DFT results

Compound; Symmetry; System; lab value; Theory; Remark; Result
LuZrTi2P2; I4mm; +1.5% biaxial strain in the (001) plane; -; optB88-vdW; -; "density of states within about 0.2 eV of the Fermi level 0.807 states/eV per atom; energy relative to the unstrained cell 6.803 meV/atom; mean in-plane stress, positive in tension 3.777 GPa"
Fr2K2OI2; I4/mmm; -; -; DFT (PBEsol); -; mean electron effective mass 0.29 electron masses
CoPt7Ge2; #8; -; -; SevenNet-0 (machine-learned potential); -; bulk modulus 142 GPa
half-Heusler ZrRuTe; -; -; -; HSE12; -; computed smallest direct gap 1.960 eV
half-Heusler TiPtGe; F-43m; +3% biaxial strain in the (110) plane, other dimensions held; -; DSH+SOC; -; computed smallest direct gap 2.080 eV
InGeTe2; #166; +0.5% uniaxial strain parallel to [1-100]; -; DFT (PBEsol); -; "density of states within about 0.2 eV of the Fermi level 0.415 states/eV per atom; mean Fermi velocity 7.497 10⁵ m/s; energy relative to the unstrained cell 0.099 meV/atom; uniaxial stress, positive in tension 0.224 GPa"
In5AlN3P3; #156; shear strain of +1.8% between the [0001] and [1-100] directions; -; PET-OMat-S (machine-learned potential); -; "energy relative to the unstrained cell 0.597 meV/atom; shear stress 0.542 GPa"
MgHg2ZnTe4; #25; -; -; HSE06 hybrid DFT; -; computed band gap 1.13 eV
YAgSe2; C2/m; -1% biaxial strain in the (010) plane; -; DFT (PBEsol); -; "lowest optical phonon at the zone centre (negative if imaginary) 55.41 cm⁻¹; mean electronic relative permittivity 8.833; long-wavelength refractive index (mean over directions) 2.972"
OsBiSb; Pmn21; -; -; r2SCAN meta-GGA; -; formation energy 0.14 eV per atom
TiRuCu; #107; -; -; r2SCAN-L; -; "density of states within about 0.2 eV of the Fermi level 0.903 states/eV per atom; mean Fermi velocity 2.375 10⁵ m/s"
Zr3Se4Te2; P-3m1; -; -; rev-vdW-DF2; -; density of states within about 0.2 eV of the Fermi level 0.226 states/eV per atom
LaMn2Ge2N; Cmmm; +2% biaxial strain in the (001) plane; -; DFT (PBEsol); -; "lattice constant a 5.759 Å; lattice constant b 5.769 Å; lattice constant c 5.447 Å; density 7.488 g/cm³; mean distance to the nearest neighbour 2.303 Å; shortest distance from La to its first shell of neighbours 2.724 Å"
AgAlSiO4; #82; -; -; MACE-MPA-0 (machine-learned potential); -; bulk modulus 68 GPa
ZrPt3S8; #164; -; -; rVV10; -; formation energy -0.78 eV per atom
Mg4SnSiO8; #82; -; -; DFT (PBEsol); -; "elastic constant C33 143.7 GPa; elastic constant C44 44.66 GPa; Poisson's ratio (Hill average) 0.365"
LaOs2Al2B; P4/mmm; -; -; PET-OMat-S (machine-learned potential); -; volume 17.0 Å³ per atom
mercury oxide (HgO); #87; -; HgO (Imm2): volume = 16.13 Å³/atom (diffraction); mBEEF; doubtful: it relaxed to a cell whose proportions differ from the given one's by over 8%; volume 21.4 Å³ per atom
Ca2NiAuIn4; #38; -; -; HSE06 hybrid DFT; -; "density of states within about 0.4 eV of the Fermi level 0.315 states/eV per atom; shear modulus (Hill average) 35.84 GPa; Young's modulus (Hill average) 89.93 GPa; highest zone-centre vibration of the computed cell 193.4 cm⁻¹; energy of mixing from CaNiIn2 and CaAuIn2 in the Cmcm structure 7.439 meV/atom; Poisson's ratio (Hill average) 0.254"
L12 YPd3; Pm-3m; -; -; WC; -; "density of states within about 0.2 eV of the Fermi level 0.569 states/eV per atom; mean Fermi velocity 4.123 10⁵ m/s"
K2CaSn2S4; C2/m; +3.6% biaxial strain in the (100) plane, other dimensions held; -; DFT (PBEsol); -; "mean distance to the nearest neighbour 2.725 Å; shortest distance from S to its first shell of neighbours 2.485 Å; longest distance from S to its first shell of neighbours 2.836 Å"
CdMg3SeTe3; #38; -; -; r2SCAN meta-GGA; -; formation energy -1.00 eV per atom
Na2ScGaS4; #82; -; -; PET-OMAD-S (machine-learned potential); -; "elastic constant C44 13.28 GPa; Poisson's ratio (Hill average) 0.371; longitudinal speed of sound in a polycrystal 3.934 km/s; transverse speed of sound in a polycrystal 1.784 km/s; elastic Debye temperature 207.3 K"
Mo3Te2SSe3; #8; -; -; HSE06 hybrid DFT; -; computed band gap 1.29 eV